Computed values

In experiments on SnTe (Fm-3m), the shear modulus is 20.8 GPa (isotropic average of measured elastic constants), the Young's modulus is 51.2 GPa (ultrasonic pulse echo), the C11 is 109.3 GPa (cubic, 293 K), the C12 is 2.1 GPa (298 K), the C44 is 9.69 GPa (298 K) and the Poisson's ratio is 0.3 (ultrasonic pulse echo). At the r2SCAN level, rock-salt tin monotelluride shows a shear modulus (Hill average) of 30.11 GPa, a Young's modulus (Hill average) of 73.55 GPa, an elastic constant C11 of 125.6 GPa, an elastic constant C12 of 3.13 GPa, an elastic constant C44 of 17.91 GPa and a Poisson's ratio (Hill average) of 0.221.
According to PET-OMat-S (machine-learned potential), Co$_{4}$Ir$_{3}$Pt (P4mm) has a shear modulus (Hill average) of 120.2 GPa, a Young's modulus (Hill average) of 306.6 GPa, an elastic constant C11 of 421.5 GPa, an elastic constant C12 of 109.6 GPa, an elastic constant C13 of 175.0 GPa and an elastic constant C33 of 297.4 GPa.
According to r2SCAN, tin(IV) sulfide (Fd-3m) has a shear modulus (Hill average) of 29.84 GPa, a Young's modulus (Hill average) of 73.39 GPa, an elastic constant C11 of 72.28 GPa, an elastic constant C12 of 31.75 GPa, an elastic constant C44 of 38.67 GPa and a Poisson's ratio (Hill average) of 0.230.
At the PET-OMat-S (machine-learned potential) level, TiNi2Si6 (P-3m1) shows a shear modulus (Hill average) of 59.95 GPa, a Young's modulus (Hill average) of 155.6 GPa, an elastic constant C11 of 204.2 GPa, an elastic constant C12 of 111.6 GPa, an elastic constant C13 of 74.08 GPa and an elastic constant C33 of 227.9 GPa.
According to EAM (force field), Cu$_{3}$Fe$_{2}$Ni$_{3}$Pt$_{2}$ (Pm) has a shear modulus (Hill average) of 49.07 GPa, a Young's modulus (Hill average) of 132.7 GPa, a highest zone-centre vibration of the computed cell of 281.2 cm⁻¹, an energy of mixing from FePtNi3 and FePtCu3 in the R3m structure of 10.84 meV/atom, a Poisson's ratio (Hill average) of 0.353 and a longitudinal speed of sound in a polycrystal of 4.228 km/s.
According to MACE-MPA-0+D3(BJ) (machine-learned potential), Hf$_{3}$S$_{4}$Se$_{8}$Sn$_{2}$Zr (Cm) has a shear modulus (Hill average) of 21.40 GPa, a Young's modulus (Hill average) of 51.15 GPa, a highest zone-centre vibration of the computed cell of 312.5 cm⁻¹, an energy of mixing from Hf2SnS2Se4 and Zr2SnS2Se4 in the P3m1 structure of 1.217 meV/atom and a Poisson's ratio (Hill average) of 0.195.
According to MACE-MPA-0 (machine-learned potential), LuO$_{3}$Y (R-3) has a shear modulus (Hill average) of 69.08 GPa, a Young's modulus (Hill average) of 179.1 GPa, an elastic constant C11 of 263.2 GPa, an elastic constant C12 of 129.1 GPa, an elastic constant C13 of 90.36 GPa and an elastic constant C33 of 196.6 GPa.
At the PET-MAD-S 1.6 (machine-learned potential) level, CaCdMg$_{2}$Te$_{4}$ (I4/mmm) shows a shear modulus (Hill average) of 27.56 GPa, a Young's modulus (Hill average) of 68.79 GPa, an elastic constant C11 of 86.50 GPa, an elastic constant C12 of 21.30 GPa, an elastic constant C13 of 25.91 GPa and an elastic constant C33 of 90.61 GPa.
According to MACE-MPA-0 (machine-learned potential), BiIn$_{2}$Ni$_{2}$ (P3m1) has a shear modulus (Hill average) of 25.28 GPa, a Young's modulus (Hill average) of 67.78 GPa, an elastic constant C11 of 113.7 GPa, an elastic constant C12 of 59.24 GPa, an elastic constant C13 of 54.55 GPa and an elastic constant C33 of 83.13 GPa.
According to MACE-MPA-0 (machine-learned potential), In$_{3}$Pd$_{2}$PtU$_{3}$ (P-6) has a shear modulus (Hill average) of 31.23 GPa, a Young's modulus (Hill average) of 85.05 GPa, a highest zone-centre vibration of the computed cell of 187.0 cm⁻¹, an energy of mixing from UPdIn and UPtIn in the P-62m structure of -16.93 meV/atom, a Poisson's ratio (Hill average) of 0.362 and a longitudinal speed of sound in a polycrystal of 3.420 km/s.
According to PET-OMat-S (machine-learned potential), CrHfN$_{4}$VZr (Pmm2) has a shear modulus (Hill average) of 120.4 GPa, a Young's modulus (Hill average) of 308.0 GPa, a highest zone-centre vibration of the computed cell of 568.4 cm⁻¹, a Poisson's ratio (Hill average) of 0.279, a longitudinal speed of sound in a polycrystal of 6.812 km/s and a transverse speed of sound in a polycrystal of 3.771 km/s.
At the SevenNet-0 (machine-learned potential) level, Ca2Pd3Pt3Al4 (Cmmm) shows a shear modulus (Hill average) of 39.62 GPa, a Young's modulus (Hill average) of 107.2 GPa, a highest zone-centre vibration of the computed cell of 361.9 cm⁻¹, a Poisson's ratio (Hill average) of 0.353, a longitudinal speed of sound in a polycrystal of 4.562 km/s and a transverse speed of sound in a polycrystal of 2.173 km/s.
At the MACE-MPA-0 (machine-learned potential) level, Na3Li2SbO5 (Cm) shows a shear modulus (Hill average) of 38.51 GPa, a Young's modulus (Hill average) of 96.00 GPa, a highest zone-centre vibration of the computed cell of 616.1 cm⁻¹, an energy of mixing from Li5SbO5 and Na5SbO5 in the C2/m structure of 31.75 meV/atom, a Poisson's ratio (Hill average) of 0.246 and a longitudinal speed of sound in a polycrystal of 5.784 km/s.
At the GFN1-xTB (tight binding) level, Pb$_{4}$SSe$_{2}$Te (P2$_{1}$/m) shows a shear modulus (Hill average) of 43.44 GPa, a Young's modulus (Hill average) of 113.5 GPa, a highest zone-centre vibration of the computed cell of 268.3 cm⁻¹, an energy of mixing from Pb4SSe3 and Pb4STe3 in the R-3m structure of -5.658 meV/atom, a Poisson's ratio (Hill average) of 0.307 and a longitudinal speed of sound in a polycrystal of 4.136 km/s.
At the MACE-MPA-0 (machine-learned potential) level, Cu2In3GaTe8 (F222) (remark: doubtful: it relaxed to a cell whose proportions differ from the given one's by over 8%) shows a shear modulus (Hill average) of 11.59 GPa, a Young's modulus (Hill average) of 30.26 GPa, a highest zone-centre vibration of the computed cell of 185.0 cm⁻¹, an energy of mixing from CuGa2Te4 and CuIn2Te4 in the P-42m structure of 2.855 meV/atom, a Poisson's ratio (Hill average) of 0.305 and a longitudinal speed of sound in a polycrystal of 2.712 km/s.
At the PBEsol level, HgMgSTe$_{3}$Zn$_{2}$ (Pm) shows a shear modulus (Hill average) of 18.29 GPa, a Young's modulus (Hill average) of 48.59 GPa, a highest zone-centre vibration of the computed cell of 336.9 cm⁻¹, an energy of mixing from MgZn3STe3 and MgHg3STe3 in the Pm structure of -3.855 meV/atom, a Poisson's ratio (Hill average) of 0.329 and a longitudinal speed of sound in a polycrystal of 3.563 km/s.